Task: estimate the r2SCAN meta-GGA result for Na₃Co₄O₈ (sodium cobalt oxide) in R3̄m.
Answer: volume 9.8 Å³/atom

Task: estimate the DFT (PBE) result for MoSeCl₃ in C2/c.
Answer: volume 28.9 Å³/atom
In the lab, it shows a volume of 24.53 Å³/atom (293 K, diffraction).

Q: What does r2SCAN meta-GGA give for ZrFe₃CoP₂ (zirconium iron cobalt phosphide) in Pmn2₁?
A: The volume is 12.6 Å³/atom.

Q: What does r2SCAN meta-GGA give for CoAsTe in P2₁2₁2₁?
A: The volume is 18.4 Å³/atom.

Task: estimate the r2SCAN+rVV10 result for Ca₂SbSI₅ in C2/m.
Answer: volume 37.9 Å³/atom

Task: estimate the r2SCAN+rVV10 result for GaSbSe₃ in Pnma.
Answer: volume 26.2 Å³/atom

Q: What does r2SCAN meta-GGA give for Li₂Pd(CO₃)₂ in P1̄ (non-spin-polarized)?
A: The volume is 11.2 Å³/atom.

Q: What does DFT (PBE) give for Rb₂NbF₆ (rubidium niobium fluoride) in P3̄m1?
A: The volume is 18.2 Å³/atom.
As measured, it has a volume of 17.03 Å³/atom (293 K, diffraction).

Task: estimate the r2SCAN meta-GGA result for Li₂BaGeS₄ in I4̄2m.
Answer: volume 22.6 Å³/atom

Q: What does r2SCAN meta-GGA give for YOsIrB₂ (yttrium osmium iridium boride) in F222 (non-spin-polarized)?
A: The volume is 14.6 Å³/atom.

Task: estimate the HSEsol result for NbS₄ (niobium sulfide) in I4/mcm.
Answer: volume 21.6 Å³/atom

Q: What does r2SCAN meta-GGA give for FeNiSi₂ (iron nickel silicide) in R3?
A: The volume is 10.8 Å³/atom.

Task: estimate the PBE+U result for LiMn2ReO6 in R3.
Answer: volume 11.3 Å³/atom

Task: estimate the r2SCAN meta-GGA result for Sr2ScSbO6 in P21/c.
Answer: volume 13.0 Å³/atom

Task: estimate the r2SCAN+rVV10 result for Co₂S₃ (cobalt sulfide) in R3̄c.
Answer: volume 13.8 Å³/atom

Q: What does r2SCAN meta-GGA give for Nb₂Mo₂N₃ (niobium molybdenum nitride) in R3̄m (non-spin-polarized)?
A: The volume is 11.3 Å³/atom.